LaFe2Ge2 (I4/mmm): theory against experiment

Lattice constant c: calculated: r2SCAN meta-GGA 10.11 Å; GGA-PBEsol 9.988 Å; GGA-PBE 10.18 Å | lab: 10.581 Å (CeAl2Ga2 type)
Lattice constant a: calculated: GGA-PBEsol 4.081 Å; GGA-PBE 4.143 Å; r2SCAN meta-GGA 4.122 Å | lab: 4.11 Å (CeAl2Ga2 type)
Band gap: calculated: GGA-PBEsol 0.00 eV; r2SCAN+rVV10 0.00 eV; r2SCAN meta-GGA 0.00 eV; LAK 0.00 eV; LDA (VWN) 0.00 eV; HSE06 hybrid DFT 0.00 eV; TASK 0.00 eV; WC 0.00 eV; GGA-PBE 0.00 eV; HSE12 0.00 eV; GAM 0.00 eV; HSEsol 0.00 eV; DFT-LDA 0.00 eV; optB88-vdW 0.00 eV | lab: 0 eV (a metal, no gap)